First-principles data

Within rev-vdW-DF2, ordered Ge₀.₅Sn₀.₅O (space group No. 99) (same cell size and shape as CdSnO₂) is found to have a calculated lowest direct bandgap of 1.453 eV.

Within SevenNet-0 (machine-learned potential), Hf1 O6 Pb1 Sr2 (space group No. 123) (remark: without LO-TO splitting) is found to have a highest Γ-point phonon frequency of 740 cm-1.

Ge1 N2 Zr1 (space group No. 123) was studied in r²SCAN, where its calculated VBM–CBM gap equals 0.00 eV.

Within GGA-PBE, ordered Mg₀.₃₇₅Zn₀.₆₂₅O (space group No. 156) (38% unlike-species pairs, P3m1 ordering) (remark: doubtful: it includes the strain energy of another functional's geometry) is found to have an E_form of -1.89 eV per atom.

Within HSE06@PBE, Ru1 S1 Sb1 (space group No. 14) is found to have a calculated lowest direct bandgap of 1.807 eV.

Within SevenNet-l3i5 (machine-learned potential), WZ InAs (at 0.5 GPa) is found to have a V/N of 29.3 A^3/atom. In experiments on InAs (F-43m) at ambient pressure, the volume is 27.79 Å³/atom (diffraction).

Mo3 Ta1 W4 (space group No. 65) was studied in PET-OMat-S (machine-learned potential), where its polycrystalline shear modulus in the Voigt-Reuss-Hill approximation equals 116.7 GPa, its polycrystalline Young's modulus (Hill) equals 305.2 GPa, its Hill-averaged Poisson ratio equals 0.307, its longitudinal wave velocity of the polycrystalline aggregate equals 5.223 km s⁻¹, its S-wave velocity of the polycrystalline material equals 2.755 km s⁻¹ and its Debye temperature Θ_D from the average sound velocity equals 362.0 K.

Within GW (G0W0 from PBE), Ga3P2As (space group Imm2) is found to have a calculated lowest direct bandgap of 1.895 eV.